First-principles data

PdCoSi2 (space group Pmn21), 2 + 2 superlattice by DFT (r2SCAN) → calculated density 7.033 g/cm3, mean NN distance 2.331 angstrom, a-axis lattice constant 3.222 angstrom, lattice parameter b 10.83 angstrom, c lattice constant 5.993 angstrom, average nearest-neighbor distance around Pd (CN = 10) 2.637 angstrom
chalcopyrite zinc tin diphosphide (space group I-42d) by hybrid DFT (HSE06) → computed VBM–CBM gap 1.7 eV [experiment: band gap = 1.66 eV (chalcopyrite, at Γ)]
Mg2PbSnSe2Te2 (space group P3m1), 2 + 2 superlattice by hybrid DFT (HSE06) → calculated density 5.111 g/cm3, mean NN distance 2.763 angstrom, a-axis lattice constant 4.257 angstrom, c lattice constant 32.62 angstrom, average nearest-neighbor distance around Sn (CN = 3) 2.969 angstrom, average nearest-neighbor distance around Pb (CN = 3) 3.004 angstrom
Zn2Sn2Ge2P2BiAs (space group P1), 2 + 2 superlattice by HISS → atomic volume 23 Å³/atom
RhAuO2 (space group R-3m) by RPA@r2SCAN → enthalpy of formation -0.6 eV/atom
CuCaBaLiO4 (space group Pmm2), 2 + 2 superlattice by SevenNet-l3i5 (machine-learned potential) → atomic volume 14 Å³/atom
GaMnLa (space group P4/nmm) by MVS → magnetic moment per atom 1.1 Bohr magnetons per atom
Ru2PtNiBa2Ge4 (space group P-4m2), 1 + 1 superlattice by SevenNet-0 (machine-learned potential) → isotropic shear modulus μ (Hill approximation) 19.24 GPa, modulus of elasticity (Hill average) 52.01 GPa, Poisson's ratio (Hill) 0.352, polycrystalline P-wave velocity 3.271 km/s, shear sound speed (polycrystalline) 1.563 km/s, Debye characteristic temperature from elastic data 188.1 K
AuTi3 (space group P4/mmm) by WC (remark: doubtful: it includes the strain energy of another functional's geometry) → enthalpy of formation -0.3 eV/atom
Ba3SSe2 (space group P-3m1) by hybrid DFT (HSE06) → computed VBM–CBM gap 2.9 eV
SnCuCo2 (space group Amm2) by DFT (LDA) → mean density of states in a window of roughly ±0.4 eV centred on E_F 1.239 states/eV per atom, spin polarization near the Fermi level -29.35 %, max. atomic spin moment m_s 0.839 μ_B
beta1-trinickel silicide by SCAN+rVV10 → mean density of states in a window of roughly ±0.4 eV centred on E_F 0.587 states/eV per atom
MoWAl10 (space group P312), 1 + 1 superlattice by DFT (r2SCAN) → atomic volume 15 Å³/atom
CdZnCu2Ni2Y2 (space group Pm), 1 + 1 superlattice by DFT (r2SCAN) → enthalpy of formation -0.3 eV/atom
TaNbN2 (space group Pmm2), 1 + 1 superlattice by DFT (r2SCAN) → average nearest-neighbor distance around Nb (CN = 3) 2.131 angstrom
YCoFeSi2 (space group I-4m2) by LAK → computed VBM–CBM gap 0.0 eV
GaHgNi (space group P42/mmc) by SCAN+rVV10 → 589 nm reflectivity 37.98 %, real refractive index (589 nm) 3.099, imaginary part of the refractive index at 589 nm 1.785, real refractive index (193 nm) 1.000, imaginary part of the refractive index at 193 nm 1.883
Sr2BaTeSe2 (space group Cc) by vdW-DF-cx → harmonic mean of the directional hole effective masses 0.410 m0
marcasite-type osmium dinitride by hybrid DFT (HSE06) → bulk modulus 408 GPa [experiment: bulk modulus = 358 GPa (synchrotron XRD in diamond-anvil cell)]
ZnZrHfN (space group C2/m), 2 + 2 superlattice by DFT (r2SCAN) → calculated density 9.483 g/cm3, mean NN distance 2.303 angstrom, a-axis lattice constant 17.04 angstrom, lattice parameter b 3.256 angstrom, c lattice constant 8.814 angstrom, conventional unit cell angle β 90.01 deg
NbGeO4 (space group P-421m), 2 + 2 superlattice by DFT-PBEsol → mean density of states in a window of roughly ±0.4 eV centred on E_F 0.286 states/eV per atom
Ga2Al2Se3STe2 (space group Pm), 2 + 2 superlattice by hybrid DFT (HSE06) → enthalpy of formation -0.8 eV/atom
Y2Co3Ru3Ni4 (space group P6/mmm), 2 + 2 superlattice by PET-OMat-S (machine-learned potential) → atomic volume 15 Å³/atom
GaAu3Se4 (space group I-42m) by r2SCAN+D4 → atomic volume 25 Å³/atom
magnesium silicon nitride (MgSiN2) (space group Cm) by SCAN → atomic volume 11 Å³/atom
rock-salt potassium bromide by DFT (LDA) → atomic volume 33 Å³/atom [experiment: volume = 35.94 Å³/atom (diffraction)]
PtNiCo2Hf4 (space group P-1), 2 + 2 superlattice by MACE-MPA-0 (machine-learned potential) → bulk modulus 147 GPa
CsCl-type FeV by TM → computed VBM–CBM gap 0.0 eV
Sr2Ba2SeSTe2 (space group Pm), 2 + 2 superlattice by MS1 (remark: doubtful) → average electron effective mass 0.42 m0
4H-SiC (space group P63mc) by TASK → computed VBM–CBM gap 3.0 eV [experiment: band gap = 3.26 eV (4H polytype)]
WNi3 (space group P4/mmm) by DFT (r2SCAN) → calculated density 12.62 g/cm3, mean NN distance 2.494 angstrom, a-axis lattice constant 2.627 angstrom, c lattice constant 6.862 angstrom, average nearest-neighbor distance around W (CN = 12) 2.611 angstrom
Mg2CoZn3 (space group R-3m) by DFT-PBEsol → enthalpy of formation -0.2 eV/atom